formula; space group; case; theory; remark; result; experiment
Cu2InGaO4; R-3m; -; DFT-PBEsol; -; "elastic constant C33 413.7 GPa; elastic constant C44 23.31 GPa; Poisson's ratio (Hill average) 0.363; longitudinal speed of sound in a polycrystal 5.674 km/s; transverse speed of sound in a polycrystal 2.632 km/s; elastic Debye temperature 382.8 K"; -
Tl3SbF6; R3, rhombohedral; -; DFT-r2SCAN; -; mean electron effective mass 1.00 m_e; -
Al4As3Sb; R3m, rhombohedral; -; MS-B86bl; -; theoretical band gap 0.86 eV; -
Mg3Y2CuAu; Amm2; -; HSE12s; -; theoretical band gap 0.00 eV; -
Mg3CdO4; R-3m; -; DFT-PBEsol; -; volume 10.3 Å³/atom; -
SrMg2Bi2O8; R-3, rhombohedral; -; mBJ; -; hole mass (harmonic mean over directions) 3.517 m_e; -
KTlRuF6; F-43m, cubic; -; SOGGA11; -; net magnetic moment 0.22 μB/atom; -
Co2Se3; R-3, rhombohedral; -; DFT-r2SCAN; -; "density of states within about 0.2 eV of the Fermi level 0.296 states/eV per atom; spin polarisation near the Fermi level 20.05 %; largest spin moment on one atom 1.659 μB"; -
ZrMnIrSn; F-43m, cubic; keeping the TiMnIrSn lattice; DFT-PBEsol; doubtful; "shear modulus (Hill average) 127.0 GPa; Young's modulus (Hill average) 334.2 GPa; elastic constant C11 452.0 GPa; elastic constant C12 228.6 GPa; elastic constant C44 138.3 GPa; Poisson's ratio (Hill average) 0.316"; -
BaPdZn3; Pm-3m, cubic; -; DFT-HSE06; -; volume 23.9 Å³/atom; -
PrMnTiSn2; I-4m2, tetragonal; -; DFT-r2SCAN; doubtful; net magnetic moment 0.92 μB/atom; -
SbCl5; P63/mmc, hexagonal; external pressure of 0.5 GPa; rev-vdW-DF2; -; volume 30.0 Å³/atom; SbCl5 (P63/mmc) at ambient pressure: volume = 32.43 Å³/atom (diffraction)
Y2Mn2Ga2B; C2/m, monoclinic; -; PET-OMat-S (machine-learned potential); -; formation energy -0.38 eV/atom; -
CsRbCdNiF6; F-43m, cubic; spins antiparallel between neighbouring (001) planes; DFT-PBEsol; -; net magnetic moment 0.00 μB/atom; -
VGe2; P6222, hexagonal; -; HSE12; -; theoretical band gap 0.00 eV; -
H2CdF4; C2/m, monoclinic; external pressure of 5 GPa; DFT-PBEsol; -; "longest distance from Cd to its first shell of neighbours 2.318 Å; change in volume -10.03 %"; -
SrTlO6I; P312; -; MACE-MPA-0 (machine-learned potential); -; formation energy -1.29 eV/atom; -
MgH12TeO9; R3, rhombohedral; -; DFT-PBEsol; -; "shear modulus (Hill average) 18.65 GPa; Young's modulus (Hill average) 48.37 GPa; elastic constant C11 87.88 GPa; elastic constant C12 42.57 GPa; elastic constant C13 15.13 GPa"; -
Cs2TlRhCl6; Fm-3m, cubic; -; DFT-r2SCAN; -; "lattice constant a 10.67 Å; density 4.297 g/cm³; mean distance to the nearest neighbour 2.707 Å"; -
NpIn3; Pm-3m, cubic; -; DFT-PBEsol; -; formation energy 0.02 eV/atom; -
Pd2Co3Ni2; R3m, rhombohedral; (11-20) plane strained biaxially by -2%; DFT-r2SCAN; -; "density of states within about 0.2 eV of the Fermi level 1.032 states/eV per atom; spin polarisation near the Fermi level -73.80 %; largest spin moment on one atom 2.039 μB"; -
AgAu3Bi4O8; Imm2; -; mBJ; doubtful; hole mass (harmonic mean over directions) 2.843 m_e; -
In6NSb2PAs2; Cm, monoclinic; (001) plane strained biaxially by +1.2%; DFT-r2SCAN; -; "longest distance from Sb to its first shell of neighbours 2.926 Å; strain normal to the (001) plane -1.250 %"; -
Mg8TiSi3Se16; Pm, monoclinic; -; SOGGA; -; mean electron effective mass 2.25 m_e; -